{"formula": "ordered TaW0.5Mo0.5", "sg": "Fm-3m", "xc": "LDA+SOC", "V/N [Å³ per atom]": 16.1}
{"formula": "MgHg5S2Te4", "sg": "P3m1", "xc": "MACE-MPA-0 (machine-learned potential)", "incompressibility [GPa]": 37}
{"formula": "O3PtSr", "sg": "P6322", "xc": "r2SCAN", "theoretical density [g/cm³]": 7.118, "⟨d_NN⟩ [Å]": 2.134, "lattice parameter a [Å]": 5.652, "c-axis lattice parameter [Å]": 5.577, "mean nearest-neighbour (NN) distance of platinum for a coordination number of 6 [Å]": 2.034}
{"formula": "Ga2InN4Sc", "sg": "R-3m", "xc": "HSE06", "theoretical minimum vertical band gap [eV]": 3.061}
{"formula": "AuBiF4", "sg": "I41/amd", "xc": "HSE06", "lowest optical-branch frequency at the BZ center (negative for an imaginary mode) [cm^-1]": -64.39}
{"formula": "Pt3Rh", "sg": "Pm-3m", "xc": "r2SCAN+rVV10", "V/N [Å³ per atom]": 14.7}
{"formula": "hcp silver", "sg": "P63/mmc", "case": "+2% biaxial strain in the (11-20) plane, other dimensions held", "xc": "PET-OMat-S (machine-learned potential)", "ΔE vs. the undeformed cell [meV atom⁻¹]": 8.029, "avg. in-plane stress (+ = tension) [GPa]": 3.319}
{"formula": "SiCN2", "sg": "Pmn21", "case": "+3% biaxial strain in the (001) plane", "xc": "r2SCAN", "remark": "without LO-TO splitting", "highest phonon wavenumber at q = 0 (without LO–TO splitting) [cm^-1]": 1152}
{"formula": "ordered Ge0.25Si0.75", "sg": "P-6m2", "case": "on the lattice of SnSi3", "xc": "HSE06", "theoretical minimum vertical band gap [eV]": 1.014}
{"formula": "Li2Pb2Se3", "sg": "C2/m", "xc": "HSE06", "theoretical density [g/cm³]": 6.009, "⟨d_NN⟩ [Å]": 2.619, "lattice parameter a [Å]": 13.86, "b-axis length [Å]": 4.341, "c-axis lattice parameter [Å]": 6.933, "interaxial angle β in the conventional cell [degrees]": 118.2}
{"formula": "B2BaSe5Sr", "sg": "P1", "xc": "PBEsol", "theoretical minimum vertical band gap [eV]": 1.934}
{"formula": "AgZnAsO4", "sg": "I-4", "xc": "r2SCAN", "remark": "doubtful: two programs disagree under PBEsol", "shortest bond length from As to its first coordination sphere [Å]": 1.694, "largest As–ligand distance in the first coordination shell [Å]": 1.694}
{"formula": "BGaP2", "sg": "R3m", "case": "+1% biaxial strain in the (10-10) plane", "xc": "MACE-MPA-0 (machine-learned potential)", "V/N [Å³ per atom]": 16.0}
{"formula": "MgTi2Pd3", "sg": "P4/mmm", "xc": "HSE06", "density of states N(E) averaged over approximately E_F ± 0.2 eV [states/eV per atom]": 0.733}
{"formula": "L12 Ni3Pt", "case": "+1% biaxial strain in the (001) plane", "xc": "PET-OMat-S (machine-learned potential)", "ΔE vs. the undeformed cell [meV atom⁻¹]": 1.857, "avg. in-plane stress (+ = tension) [GPa]": 2.403}
{"formula": "Se2V3", "sg": "I4/mmm", "xc": "rVV10", "density of states N(E) averaged over approximately E_F ± 0.2 eV [states/eV per atom]": 0.684, "Voigt–Reuss–Hill shear modulus [GPa]": 34.08, "Hill Young's modulus E_H [GPa]": 87.80, "elastic constant C11 [GPa]": 240.1, "elastic constant C12 [GPa]": 71.05, "elastic constant C13 [GPa]": 16.64}
{"formula": "C2Lu4SSe", "sg": "P-6m2", "xc": "HSE12", "remark": "doubtful", "theoretical band-gap energy [eV]": 0.66}
{"formula": "C2KO2", "sg": "C2/m", "xc": "PBEsol", "average K-site bond length (6 nearest neighbors) [Å]": 2.747}
{"formula": "cubic Laves phase Co2La", "xc": "r2SCAN", "magnetic moment [Bohr magnetons per atom]": 0.52}
{"formula": "BaBr2I2Sr", "sg": "Pmn21", "xc": "PBEsol", "electron effective mass m* [mₑ]": 0.50}
{"formula": "CdTi3Zn2", "sg": "Cmmm", "xc": "SOGGA", "formation energy [eV atom⁻¹]": -0.12}
{"formula": "Ge5SSe3Te", "sg": "R3m", "xc": "LDA", "lowest optical-branch frequency at the BZ center (negative for an imaginary mode) [cm^-1]": 46.46}
{"formula": "Ag3As6C6Co", "sg": "P-31m", "xc": "LDA", "remark": "doubtful: it relaxed to a cell whose proportions differ from the given one's by over 8%", "lowest optical-branch frequency at the BZ center (negative for an imaginary mode) [cm^-1]": -66.17, "one-third of the trace of the high-frequency dielectric tensor": 13.96, "direction-averaged n(0)": 3.736}
{"formula": "ZrGeO4 (zirconium germanate)", "sg": "I41/amd", "case": "-0.5% biaxial strain in the (001) plane", "xc": "r2SCAN", "lattice parameter a [Å]": 6.679, "c-axis lattice parameter [Å]": 6.297, "theoretical density [g/cm³]": 5.388, "⟨d_NN⟩ [Å]": 1.804, "shortest bond length from Ge to its first coordination sphere [Å]": 1.741, "largest Ge–ligand distance in the first coordination shell [Å]": 1.741, "experiment": "unstrained ZrGeO4 (I41/amd): a = 6.694, c = 6.265 Å (powder, X-ray diffraction)"}
{"formula": "BaO8P2Ti", "sg": "P-3m1", "xc": "HSE06", "formation energy [eV atom⁻¹]": -2.86}
{"formula": "CoRu5Ta2", "sg": "I4/mmm", "case": "at 6 GPa", "xc": "HSE06", "theoretical band-gap energy [eV]": 0.00}
{"formula": "Mg5Te6Zn", "sg": "P-31m", "case": "+2% uniaxial strain along [0001]", "xc": "PBEsol+D3(BJ)", "remark": "without LO-TO splitting", "highest phonon wavenumber at q = 0 (without LO–TO splitting) [cm^-1]": 300}
{"formula": "In5P3Sb2", "sg": "R3m", "xc": "HISS", "theoretical minimum vertical band gap [eV]": 0.152}
{"formula": "BaCd3Te4", "sg": "P4/mmm", "xc": "r2SCAN", "theoretical density [g/cm³]": 6.231, "⟨d_NN⟩ [Å]": 2.976, "lattice parameter a [Å]": 4.612, "c-axis lattice parameter [Å]": 12.34, "average Cd-site bond length (6 nearest neighbors) [Å]": 3.174}
{"formula": "Mg6NiPd4Pt", "sg": "I4/mmm", "xc": "r2SCAN+rVV10", "density of states N(E) averaged over approximately E_F ± 0.4 eV [states/eV per atom]": 0.291, "mixing energy relative to Mg3PtPd2 and Mg3NiPd2 in the P4/mmm structure [meV atom⁻¹]": -8.557}
{"formula": "Eu2Rh4AsP3", "sg": "Amm2", "xc": "r2SCAN", "remark": "doubtful", "density of states N(E) averaged over approximately E_F ± 0.2 eV [states/eV per atom]": 0.828}
{"formula": "ZrC (zirconium carbide)", "sg": "P6/mmm", "case": "on the lattice of ZrO", "xc": "PBEsol", "density of states N(E) averaged over approximately E_F ± 0.2 eV [states/eV per atom]": 0.631}